DFT results

Within Tersoff (force field), Ge15Si in P3m1 (+2.4% biaxial strain in the (0001) plane) is found to have an energy relative to the unstrained structure of 14.09 meV/atom and a mean in-plane stress σ_∥ (positive = tensile) of 4.053 GPa.

Within PET-OMat-S (machine-learned potential), Zr2Nb3N5 in R-3m (at 20 GPa) is found to have an average volume per atom of 11 Å³ per atom.

Within DFT-PBE, nickel(II) oxide (NiO) in R-3m is found to have an E_f of -0.6 eV/atom. In experiments on it, the formation enthalpy is -239.7 kJ/mol (powder, 298 K, experimental value from Kubaschewski's thermochemical tables).

lithium bismuthide (Li₃Bi) in P6₃/mmc (-1.6% [0001] uniaxial strain) was studied in PBE+D3, where its electron effective mass m* equals 0.28 m0.

Within PBE+U, VAs3O9 in Cc is found to have an E_f of -1.8 eV/atom.

gallium arsenide (GaAs) was studied in DFT-PBE, where its incompressibility equals 62 GPa. Experiment gives it a bulk modulus of 74.8 GPa (zincblende).

Within PET-OMat-S (machine-learned potential), Fe1 Pd2 Pt1 in Pmmm is found to have a Hill-averaged shear modulus G_H of 80.39 GPa, a Hill-averaged Young's modulus of 192.9 GPa, a VRH Poisson's ratio of 0.200, a longitudinal wave velocity of the polycrystalline aggregate of 3.970 km s⁻¹, a transverse wave speed c_T in a polycrystalline solid of 2.432 km s⁻¹ and a θ_D^el of 330.4 K.

Within MACE-MPA-0 (machine-learned potential), C4 Hf4 O1 Zr1 in R3m (remark: without LO-TO splitting) is found to have a maximum zone-center phonon frequency (no LO-TO splitting) of 661 cm^-1.

N2 Ru1 Zr1 in R-3m was studied in DFT (r2SCAN), where its crystal density equals 8.594 g cm⁻³, its average nearest-neighbor distance ⟨d_NN⟩ equals 2.199 angstrom, its length of lattice vector a equals 3.307 angstrom, its cell length c equals 13.48 angstrom and its mean bond length between the Ru site and its 6 nearest neighbours equals 2.181 angstrom.

Within DFT-PBE, shandite-type Co₃InSnS₂ (+1.5% equibiaxial strain in (11-20)) is found to have an ε_⊥ (normal to the (11-20) plane) of -0.803 %.

Within DFT-PBEsol, Pd1 Pt1 Si1 Sn1 in Pmc2₁ (-0.5% equibiaxial strain in (010)) is found to have a DOS near E_F (about ±0.2 eV) of 0.252 states/eV per atom, an energy relative to the unstrained structure of 0.484 meV/atom and a mean in-plane stress σ_∥ (positive = tensile) of -0.926 GPa.

TaRhCo2 in P4/mmm was studied in DFT-PBE, where its DOS near E_F (about ±0.2 eV) equals 0.879 states/eV per atom, its average Fermi velocity equals 2.984 10⁵ m/s, its direction-averaged Drude plasma frequency equals 4.500 eV, its intraband plasma energy for polarisation parallel to the basal plane equals 4.446 eV, its intraband plasma frequency ω_p (E ∥ c) equals 4.606 eV and its mean ρ_0 × λ over crystal directions equals 9.973 10⁻¹⁶ Ω m².

Within DFT-PBEsol, Sb2 Se1 Te2 in C2/m (ε_biax = +1.5% in the (001) plane, all other strains zero) is found to have an average nearest-neighbor distance ⟨d_NN⟩ of 2.896 angstrom, a shortest Te–X distance (X in the first shell) of 2.989 angstrom and a distance from tellurium to the furthest atom in its first coordination sphere of 3.198 angstrom.

Cd2 Hg2 S3 Se1 in Cm was studied in SevenNet-l3i5 (machine-learned potential), where its Hill-averaged shear modulus G_H equals 14.33 GPa, its Hill-averaged Young's modulus equals 39.26 GPa, its VRH Poisson's ratio equals 0.369, its longitudinal wave velocity of the polycrystalline aggregate equals 3.388 km s⁻¹, its transverse wave speed c_T in a polycrystalline solid equals 1.542 km s⁻¹ and its θ_D^el equals 171.3 K.

Ge1 O4 Si1 in Cmmm (ε_biax = +3% in the (001) plane, all other strains zero) was studied in DFT-PBEsol, where its wavenumber of the lowest-lying optical phonon at the Brillouin zone centre (negative if imaginary) equals 196.1 cm^-1 and its direction-averaged optical dielectric constant equals 4.041.

Within DFT-PBEsol, Bi4 Cd1 Ga4 Ni1 in C222 (external pressure of 3 GPa) is found to have an average volume per atom of 23 Å³ per atom.